DFT results

BEEF-vdW run on monticellite (CaMgO4Si) (space group Pnma) finished: lattice constant a = 11.240 Å, lattice constant b = 6.447 Å, lattice constant c = 4.882 Å; vs measured: a = 11.105, b = 6.381, c = 4.821 Å (diffraction, on the paper's own axes)
GGA-PBE run on tetradymite-type Sb2SeTe2 finished: lattice constant a = 4.242 Å, lattice constant c = 31.738 Å; vs measured: a = 4.178, c = 29.896 Å (rhombohedral tetradymite, 300 K, hexagonal setting, powder XRD)
MS2 run on B2 OsTi (space group Pm-3m) finished: lattice constant a = 3.069 Å; vs measured: a = 3.077 Å (B2)
HSE06+D3 run on Ni (space group Fm-3m) finished: lattice constant a = 3.453 Å; vs measured: a = 3.52 Å (fcc, 298 K)
revPBE+D3 run on H3LiO6Se2 (space group Pc) finished: lattice constant a = 5.461 Å, lattice constant b = 7.887 Å, lattice constant c = 7.102 Å, cell angle β = 122.05 degrees
HSE06+D3 run on cesium indium chloride CsInCl3 (space group I4/m) finished: lattice constant a = 16.860 Å, lattice constant c = 10.977 Å
GGA-PBEsol run on Bi6Cu3IS10 (space group Pnma) finished: lattice constant a = 17.253 Å, lattice constant b = 3.960 Å, lattice constant c = 27.078 Å; vs measured: a = 17.476, b = 4.008, c = 27.391 Å (296 K, diffraction, on the paper's own axes)
BEEF-vdW run on lanthanum gold germanide LaAu2Ge2 (space group I4/mmm) finished: lattice constant a = 4.512 Å, lattice constant c = 10.758 Å; vs measured: a = 4.422, c = 10.45 Å (ThCr2Si2-type tetragonal, 300 K, powder XRD)
revPBE run on Sc-Cu compound ScCu2 (space group I4/mmm) finished: lattice constant a = 3.337 Å, lattice constant c = 8.443 Å
vdW-DF2 run on CaFe4Sb12 skutterudite finished: lattice constant a = 9.579 Å; vs measured: a = 9.162 Å (filled skutterudite)
SCAN run on potassium tin sulfide K2Sn2S5 (space group C2/c) finished: lattice constant a = 11.095 Å, lattice constant b = 7.811 Å, lattice constant c = 11.641 Å, cell angle β = 108.25 degrees
optB88-vdW run on CsO6ScSe2 (space group Pnma) finished: lattice constant a = 17.544 Å, lattice constant b = 5.670 Å, lattice constant c = 6.886 Å; vs measured: a = 17.48, b = 5.604, c = 6.992 Å (298 K, diffraction, on the paper's own axes)